Computed values

Compound  Symmetry  Functional  Theoretical VBM–CBM gap [eV]  experiment
Ga2SeS  P-3m1  G0W0 with spin-orbit coupling  2.6  -
Sr5(AsO4)3F  P63/m  HSE06  6.1  -
ilmenite AgSbO3  -  HSE06  1.8  band gap = 2.5 eV (ilmenite, ceramic, 300 K, spectroscopic ellipsometry)
LuRhO3 perovskite  -  HSE06  2.8  band gap = 2.2 eV (perovskite, approximate value)